DFT (PBE) predicts that the (100) face of orthorhombic Cd$_{4}$HgTe$_{5}$ (Imm2, #44) (7.0 Å thick film) has a theoretical smallest valence-to-conduction band gap at the same k-point of 1.264 eV. Measurements on bulk Cd4HgTe5 (alloy, F-43m) find a band gap of 1.05 eV (300 K, optical transmission).
HSE06 hybrid DFT gives the (010) face of monoclinic Al$_{4}$AsP$_{3}$ (Cm, #8) (7.8 Å thick film) an E$_{vac}$ − E$_{CBM}$ of 4.1 eV.